GGA-PBEsol run on PdPtSe2S2 (space group P-1) finished: electron effective mass = 0.57 electron masses
GGA-PBEsol run on Sb4Se5S, sheet (remark: doubtful: the cell and its end members may not have kept one structure) finished: energy of mixing from Sb2S3 and Sb2Se3 as such sheets = -3.158 meV/atom
PET-OMat-S (machine-learned potential) run on TiGeSi (space group Fdd2) finished: formation energy = -0.5 eV per atom
HSE06@PBE run on ordered Sb2Se1.5Te1.5 (space group Pm) (remark: doubtful: the step to a band edge, which was taken from another method's bands, may not hold here) finished: computed smallest direct gap = 0.242 eV
MACE-MPA-0 (machine-learned potential) run on LiGaO2 (lithium gallate) (space group P4/mmm) finished: bulk modulus = 171 GPa
GGA-PBE run on ordered W0.5Mo0.5 (space group Cmmm), (100) face, 11.0 Å film finished: density of states within about 0.2 eV of the Fermi level = 0.892 states/eV per atom
PBE+D3(BJ) run on ordered Cd0.5Zn0.5Se (space group P3m1), (11-20) face, 4.2 Å film (remark: doubtful: it includes the strain energy of another functional's geometry) finished: surface energy = 0.4 J/m²
optB88-vdW run on LaPd2Si2 (space group I4/mmm), Al-for-Si substitution, under +1.5% of biaxial strain in the (001) plane, 25% Al finished: density of states within about 0.4 eV of the Fermi level = 0.585 states/eV per atom
MACE-MPA-0 (machine-learned potential) run on In2GaAs3 (space group I-4m2), neutral As-on-Ga antisite defect, 30-atom cell, from the pure elements finished: formation energy = 1.5 eV
GGA-PBEsol run on Mg2AsCl (space group R3m), (11-20) face, 4.4 Å film finished: surface energy = 0.3 J/m²
GGA-PBE run on Nb5CN4 (space group I4/m), neutral Nb monovacancy (next to 1 C and 5 N), 30-atom cell, from the pure elements finished: formation energy = 0.8 eV
GGA-PBE run on CdAl2O4 (space group I41/amd) finished: lattice constant a = 5.994 Å, lattice constant c = 8.476 Å
r2SCAN meta-GGA run on In3As2Sb (space group P3m1), neutral In-on-Sb antisite defect, 24-atom cell finished: computed gap between filled and empty levels = 0.000 eV
GGA-PBEsol run on B1 magnesium selenide, (001) face, 10.9 Å film finished: computed band gap = 2.0 eV; vs observed: bulk MgSe (zinc blende, F-43m): band gap 4.05 eV (300 K)
GGA-PBEsol run on anatase titanium dioxide (space group I41/amd) finished: volume = 11 Å³ per atom; vs observed: volume 11.36 Å³/atom (diffraction)
PW91 run on rock-salt CsCl (space group Fm-3m) finished: computed band gap = 5.1 eV; vs observed: CsCl (Pm-3m): band gap 8.3 eV
PET-OMat-S (machine-learned potential) run on ordered GaAs0.75P0.25 (space group P-43m), Ge-for-Ga substitution, 1 in 16 finished: substitution energy = 1.0 eV
PET-OMAD-S (machine-learned potential) run on PbSi2Ge3 (space group I-4m2) finished: formation energy = 0.2 eV per atom
PET-MAD-S 1.6 (machine-learned potential) run on TaMoSSe3 (space group P3m1), neutral Se monovacancy (site 2 of 3), 24-atom cell, from the pure elements (remark: doubtful: it includes the strain energy of another functional's geometry) finished: formation energy = 2.8 eV
GGA-PBE run on Ba2Sb (space group I4/mmm), (100) face, 10.6 Å film finished: surface energy = 0.3 J/m²
PBE0@PBE run on BiSb3Se2Te4, nanosheet finished: electron affinity = 3.9 eV
PW91 run on YRh2 (space group Fd-3m), neutral Rh monovacancy, 24-atom cell, Rh-rich (remark: doubtful: it includes the strain energy of another functional's geometry) finished: formation energy = 2.2 eV
r2SCAN meta-GGA run on Mg3NiC4 (space group Immm), (010) face, 4.3 Å film finished: electron affinity = 3.3 eV
GGA-PBEsol run on Cu3Ge (copper germanide) (space group P-6m2), neutral O interstitial, 36-atom cell finished: density of states within about 0.4 eV of the Fermi level = 0.275 states/eV per atom
RPBE run on tetragonal perovskite strontium hafnate, Pb-for-Sr substitution, 1 in 8 (remark: doubtful: it includes the strain energy of another functional's geometry) finished: substitution energy = 4.3 eV
GGA-PBE run on TiWN (space group P3m1), neutral Ti vacancy, 27-atom cell, from the pure elements finished: formation energy = 3.2 eV
r2SCAN meta-GGA run on TaMoS4 (space group P-6m2) (remark: doubtful) finished: density of states within about 0.4 eV of the Fermi level = 0.328 states/eV per atom
GGA-PBE run on alpha-Zr (space group P63/mmc), (0001) surface, 12.9 Å film finished: mean distance to the nearest neighbour = 3.083 Å, distance between the film's outermost nuclei = 10.10 Å, shortest distance between two atoms = 3.047 Å
PBE+D3(BJ) run on BiSbS3 (space group P-1), neutral Li interstitial, 30-atom cell, from the pure elements finished: formation energy = -1.2 eV
GGA-PBE run on YScAs2 (space group P4/mmm), (110) face, 8.4 Å film (remark: doubtful) finished: density of states within about 0.2 eV of the Fermi level = 0.088 states/eV per atom
PW91 run on W2Ge3 (space group I4/mmm), neutral Ge vacancy (14-fold site), 25-atom cell, Ge-rich (remark: doubtful: it includes the strain energy of another functional's geometry) finished: formation energy = 1.2 eV
PBE+D3(BJ) run on Li2S (lithium sulfide) (space group Immm), Cl-for-S substitution, under +3.6% of biaxial strain in the (110) plane, 1 in 16 (remark: doubtful) finished: net spin moment of the cell = 0.000 μB, largest spin moment on one atom = 0.000 μB